[rev-vdW-DF2] BaS3Sr2 [Immm]: volume per atom = 29.6 Å^3/atom
[r2SCAN] Al4CO4 [Cmc2_1], biaxial ε∥ = -1%, (001) plane: volume per atom = 12.2 Å^3/atom [experiment: unstrained Al4CO4 (Cmc21): volume = 12.46 Å³/atom (diffraction)]
[r2SCAN] KLaO6SnZr [I-4], biaxial ε∥ = -2%, (110) plane: volume per atom = 13.2 Å^3/atom
[PBEsol] AlAs3In2 [P-3m1]: volume per atom = 21.1 Å^3/atom